First-principles data

crystal & space group & system & method & remark & result & observed \\
\hline
ZrSi2O6 & C2 & - & r2SCANh & - & calculated energy band gap 6.68 eV & - \\
zirconium molybdenum iridium silicide (ZrMo$_2$IrSi$_4$) & Pm & - & PET-OMat-S (machine-learned potential) & - & isotropic shear modulus μ (Hill approximation) 72.92 GPa; Hill Young's modulus E$_H$ 193.2 GPa; ν (Hill average) 0.325; polycrystalline longitudinal sound velocity 5.876 km/s; aggregate shear-wave velocity V$_S$ 2.994 km/s; Debye temperature Θ$_D$ from the average sound velocity 405.0 K & - \\
BiSb$_3$S$_6$ & - & two-dimensional structure, uniaxially strained in-plane by +2%, normal to a shortest lattice vector & LDA & - & hole conductivity effective mass (directional harmonic mean) 5.027 mₑ & - \\
Cd$_5$Sn intermetallic & R32 & +2% equibiaxial strain in (0001) & revPBE & - & mean atomic volume 25.6 Å^3/atom & - \\
CdI2-type magnesium bromide & - & -1% equibiaxial strain in (0001) & PBE+D3(BJ) & - & softest optical mode frequency at q = 0 (negative if unstable) 93.53 cm-1; average high-frequency dielectric constant 3.457; long-wavelength index of refraction (isotropic average) 1.859 & - \\
beta-lead(II) fluoride & - & -2.4% equibiaxial strain in (001) & PBE & - & mean atomic volume 17.5 Å^3/atom & unstrained PbF2 (Fm-3m): volume 17.46 Å³/atom (diffraction) \\
cobalt platinum nickel silicide (Co$_2$PtNiSi$_4$) & Pm & -1% equibiaxial strain in (010) & PBEsol & - & unit cell dimension a 5.119 Å; cell length b 3.358 Å; c-axis lattice parameter 5.732 Å; calculated density 8.157 g cm⁻³; mean NN distance 2.281 Å; minimum first-shell distance around Si 2.217 Å & - \\
platinum nickel palladium silicide (PtNi$_3$Pd$_2$Si$_2$) & Pm & - & SevenNet-l3i5 (machine-learned potential) & - & mean atomic volume 13.0 Å^3/atom & - \\
titanium aluminum oxide (Ti$_2$AlO$_4$) & Fd-3m & - & GFN1-xTB (tight binding) & - & calculated energy band gap 0.00 eV & - \\
titanium orthosilicate (TiSiO$_4$) & P2$_1$/c & - & PBE+D3(BJ)-ATM & - & mean atomic volume 9.1 Å^3/atom & - \\
Pb2Sn4S3Se3 & P2/m & +1.6% biaxial strain in the (001) plane & PBE0 & doubtful: the step to a band edge, which was taken from another method's bands, may not hold here & calculated energy band gap 0.00 eV & - \\
hexagonal tungsten disilicide & P6$_4$22 & - & PET-OMat-S (machine-learned potential) & - & mean atomic volume 13.6 Å^3/atom & WSi2 (I4/mmm): volume 13.48 Å³/atom (diffraction) \\
MgZn2O3 & P3m1 & - & PBE & - & unit cell dimension a 3.295 Å; c-axis lattice parameter 15.73 Å; calculated density 4.560 g cm⁻³; mean NN distance 1.997 Å; minimum first-shell distance around Mg 1.985 Å; maximum first-shell bond length around magnesium 2.001 Å & - \\
ordered CaMg$_{1.75}$Zn$_{0.25}$ & Amm2 & - & MACE-MPA-0 (machine-learned potential) & - & softest optical mode frequency at q = 0 (negative if unstable) 58.31 cm-1 & - \\
TaSiCSn & P3m1 & at a pressure of 10 GPa & PBEsol & - & mean atomic volume 15.4 Å^3/atom & - \\
LiNbO3-type TiFeO$_3$ & - & uniaxial strain ε = +1.6% along [0001] & PBE & - & strain averaged over the two transverse directions -0.526 % & - \\
Mg3P2 & Pn-3m & +1.5% biaxial strain in the (111) plane & r2SCAN & without LO-TO splitting & highest Γ-point phonon frequency 387 cm-1 & - \\
copper indium oxide (CuIn$_2$O$_4$) & Fd-3m & - & HSE06 & - & net magnetization 0.14 μB/atom & - \\
tin hafnium oxide (SnHfO$_4$) & Cmmm & - & CHGNet 0.3.0 (machine-learned potential) & - & isotropic shear modulus μ (Hill approximation) 70.36 GPa; Hill Young's modulus E$_H$ 185.7 GPa; ν (Hill average) 0.320; polycrystalline longitudinal sound velocity 5.806 km/s; aggregate shear-wave velocity V$_S$ 2.987 km/s; Debye temperature Θ$_D$ from the average sound velocity 427.1 K & - \\
delta′-niobium nitride & - & at a pressure of 15 GPa & PBEsol & - & density of states N(E) averaged over approximately E$_F$ ± 0.2 eV 0.190 states/eV per atom; average Fermi velocity 5.059 10⁵ m/s & - \\
ordered Ga$_{1.5}$Al$_{0.5}$O$_3$ & Cm & -1.6% equibiaxial strain in (001) & PBEsol & - & calculated direct gap E$_g$,dir 3.039 eV & Ga1.5Al0.5O3 (alloy, monoclinic beta, C2/m): band gap 5.15 eV (film, XPS energy loss onset) \\
tungsten manganese silicide (W$_2$Mn$_3$Si) & P6$_3$/mmc & uniaxial [0001] strain of -3.6%, laterally clamped & PBEsol & - & calculated energy band gap 0.00 eV & - \\
Hf5C2N3 & I4/mmm & - & PW91 & doubtful: it includes the strain energy of another functional's geometry & E$_f$ -1.50 eV atom⁻¹ & - \\
ZrRh & Pm-3m & - & LDA & - & density of states N(E) averaged over approximately E$_F$ ± 0.2 eV 0.963 states/eV per atom; average Fermi velocity 5.434 10⁵ m/s & - \\